Simulation summary

| Formula | Space group | Case | Method | Remark | Result | measured |
|---|---|---|---|---|---|---|
| Na2Hg | I4/mcm | - | r2SCAN | - | theoretical band gap Eg 0.00 eV | - |
| Si2GeSn | P3m1 | +3% biaxial strain in the (0001) plane, other dimensions held | r2SCAN | - | E_strained − E_unstrained 22.37 meV atom⁻¹; mean biaxial stress (tension positive) 4.683 GPa | - |
| Zn3Hg2CdSe6 | #8 | - | Stillinger-Weber (force field) | without LO-TO splitting | highest-frequency Γ mode without LO–TO splitting 322 cm-1 | - |
| Ba2SrTi3O9 | Cmmm | at 5 GPa | r2SCAN | - | theoretical band gap Eg 2.26 eV | - |
| BiV2LaO6 | #155 | - | PBEsol | - | formation enthalpy -2.42 eV atom⁻¹ | - |
| ZnCd2Te3 | #8 | ε = +1% along [001], all other strain components zero | PBE | - | hole effective mass (harmonic mean over directions) 0.145 m₀; E_strained − E_unstrained 0.476 meV atom⁻¹; tension-positive uniaxial stress 0.613 GPa | - |
| tungsten phosphide | #216 | - | PBEsol | - | atomic volume 19.4 A^3/atom | WP (Pnma): volume = 14.39 Å³/atom (diffraction) |
| Pt2CoFe2 | #107 | - | WC | - | magnetic moment per atom 1.56 μB per atom | - |
| NbSSe | #187 | uniaxial [1-100] strain of +1% | PBE+D3(BJ) | - | theoretical band gap Eg 0.00 eV | - |
| Ga2InSbN4 | #111 | - | LDA | - | theoretical band gap Eg 0.00 eV | - |
| GeSi5N8 | I-4 | - | r2SCAN | - | atomic volume 9.8 A^3/atom | - |
| NbTaC | #156 | uniaxial [1-100] strain of +2% | rSCAN | - | theoretical band gap Eg 0.00 eV | - |
| W2SSe3 | - | 2D sheet | r2SCAN | doubtful | electron effective mass m* 0.42 m₀ | - |
| ScNiO3 | P4mm | on the lattice of ScFeO3 | PBEsol | - | theoretical band gap Eg 0.00 eV | - |
| Mg2BaP2 | #164 | under biaxial strain of +0.75% in the (0001) plane | PBEsol | - | low-frequency dielectric constant 16.0 | - |
| SnGeSeTe | #99 | - | PET-OMat-S (machine-learned potential) | - | formation enthalpy -0.26 eV atom⁻¹ | - |